Crystal; Symmetry; Case; Theory; Total magnetic moment per atom [μB per atom]; experiment
L21 Ni2MnGa; -; +1.5% biaxial strain in the (111) plane; GGA-PBEsol; 1.01; unstrained Ni2MnGa (Fm-3m): saturation moment per atom = 1.05 μB
FeCo; #221; on the lattice of FePd; LDA; 2.31; unstrained FeCo (ordered CsCl type, Pm-3m): saturation moment per atom = 2.5 μB (298 K, atomically ordered, approximate value)
ordered Ta0.5Nb0.5Co2; #166; spins ferromagnetic; LDA; 0.00; -
VFeCoGe; #216; -; RPBE; 0.49; VFeCoGe (alloy, Im-3m): saturation moment per atom = 0.4481 μB (100 K, magnetization isotherm to 3 T)
Mg3CoSi2O8; Pmc21; -; r²SCAN; 0.21; -
CrSe2 (chromium diselenide); #227; -; LDA; 0.72; -
LiNiGa2; #225; on the lattice of LiPtGa2; r²SCAN; 0.00; -
Lu2FeAl3; #166; -; LDA (VWN); 0.28; -
Cr3PtSeTe3; #156; -; GGA-PBEsol; 1.21; -
Fe3Pd4Pt; #139; on the lattice of Fe3Co4Pt; r²SCAN; 1.38; -
SrCaRu2O6; P4/mmm; -; GGA-PBEsol; 0.36; -
CoGeO3; C2/c; spins ferromagnetic; MS2; 0.60; -
V2Te3; #148; -1% biaxial strain in the (0001) plane; GGA-PBE; 0.80; -
LiAgMnO2; #15; -; r²SCAN; 0.00; -
Mg2EuPd9; #166; -; PBE+U; 0.58; -
BaGd; Pm-3m; -1% biaxial strain in the (001) plane; GGA-PBE; 3.85; -